Ba2AlNbO6 (barium aluminum niobate) (space group #225), biaxially strained by +1% in the (111) plane; HSE06+BSE; ground-state direct-exciton binding energy: 0.757 eV; real part of the complex refractive index at 589 nm with excitonic effects: 2.253
Ta5Sb (space group P-62m); HISS+SOC; computed band gap E_g: 0.0 eV
Mn4Fe2InGa (space group Pmmm); r2SCAN-L; density of states within about 0.2 eV of the Fermi energy: 0.864 states/eV per atom; spin polarization near E_F: 1.89 %; largest single-site spin moment (m_max): 2.906 Bohr magnetons
PbGe3 (space group #156); PBEsol; computed band gap E_g: 0.0 eV
MnGe2 (space group #139); PET-OMat-S (machine-learned potential); volume per atom: 14 Å3/atom
Cu4BeZnGe2Se6Te2 (space group Pm), +0.8% biaxial strain in the (001) plane; HSE06; computed band gap E_g: 0.5 eV
LaAuZnAs2 (space group #156); PET-OMat-S (machine-learned potential); ΔH_f: -0.7 eV atom⁻¹
Cu2MgSnSTe3 (space group Cm); MACE-MPA-0 (machine-learned potential); ΔH_f: -0.4 eV atom⁻¹
L10 NiFe (space group #123); LDA+SOC (remark: not the ground state); computed band gap E_g: 0.0 eV
Sn3Si3N8 (space group #5), uniaxial [001] strain of +0.5%; PBEsol; reciprocal of the direction-averaged inverse hole effective mass: 1.438 m0; strain energy: 0.117 meV atom⁻¹; σ (uniaxial, tension positive): 0.695 GPa
Ti3MnPd4 (space group #123), biaxially strained by -2.4% in the (001) plane; SG4; volume per atom: 14 Å3/atom
C4H5IN2O (space group #2); HSE06+D3; volume per atom: 12 Å3/atom [experimental value: volume 12.42 Å³/atom (296 K, diffraction)]
MnCo3 (space group #194); PBEsol+DMFT; highest long-lived on-site d-electron moment in the paramagnetic (PM) phase: 1.403 Bohr magnetons; maximum short-time (τ = 0) d-shell moment: 2.462 Bohr magnetons; quasiparticle mass enhancement 1/Z: 2.074
tetragonal calcium tungsten oxide; r2SCAN; elastic stiffness c33: 135.6 GPa; elastic stiffness c44: 34.13 GPa; Poisson's ratio (Voigt–Reuss–Hill average): 0.305; longitudinal sound velocity v_l (polycrystalline): 4.720 km s⁻¹; transverse acoustic velocity v_T in polycrystalline form: 2.498 km s⁻¹; Θ_D (elastic): 352.8 K [experimental value: C33 128 GPa (single crystal, 293 K), C44 34 GPa (single crystal, 293 K), Poisson's ratio 0.293 (tetragonal, 295 K, Hill average of single-crystal elastic constants), longitudinal speed of sound 4.616 km/s (tetragonal, 293 K, Hill average of single-crystal elastic constants), transverse speed of sound 2.472 km/s (tetragonal, 293 K, Hill average of measured adiabatic single-crystal elastic constants), Debye temperature 348.1 K (tetragonal, 295 K, from elastic constants, Hill average of measured adiabatic single-crystal elastic constants)]
BaGe2 (space group P-3m1), on the lattice of BaSi2; HSE06; computed band gap E_g: 0.0 eV [experimental value: unstrained BaGe2 (orthorhombic, Pnma): band gap 1.0 eV]
Pt4GeTe5 (space group #166), (11-20)-plane biaxial strain: +2.4%, cell clamped out of plane; HISS; computed band gap E_g: 0.0 eV
C6H4ClNO (space group #4), biaxially strained by -1% in the (100) plane; CHGNet 0.3.0+D3(BJ) (machine-learned potential) (remark: doubtful: it relaxed to a cell whose proportions differ from the given one's by over 8%); strain energy: 0.149 meV atom⁻¹; half-trace of the in-plane stress tensor (compression negative): -0.234 GPa
AlPGeS (space group #156); rev-vdW-DF2; elastic stiffness c13: 13.73 GPa; elastic stiffness c33: 32.24 GPa; elastic stiffness c44: 10.70 GPa; Poisson's ratio (Voigt–Reuss–Hill average): 0.237
AlSiO3 (space group #162), biaxially strained by +0.5% in the (0001) plane; HSE06; effective mass of electrons: 1.07 m0
SnSeTe (space group #12), biaxially strained by -1% in the (100) plane; PBEsol; volume per atom: 27 Å3/atom
Ba4PtAu (space group #12); PET-OMat-S (machine-learned potential); modulus of rigidity (Hill average): 7.09 GPa; aggregate Young's modulus Y (VRH): 17.87 GPa; Poisson's ratio (Voigt–Reuss–Hill average): 0.260; longitudinal sound velocity v_l (polycrystalline): 2.024 km s⁻¹; transverse acoustic velocity v_T in polycrystalline form: 1.153 km s⁻¹; Θ_D (elastic): 104.4 K
La2Fe2SiGe3 (space group #1); r2SCAN+rVV10 (remark: doubtful: it includes the strain energy of another functional's geometry); energy relative to the Pm ordering: 32.95 meV atom⁻¹
Fe3CoPtNi7 (space group #47); PBEsol; bulk modulus K: 227 GPa
PtAg (space group Pmmn); PBEsol; a-axis length: 2.787 Å; unit-cell edge length b: 4.687 Å; unit cell dimension c: 4.822 Å; density: 15.97 g/cm³; mean NN distance: 2.742 Å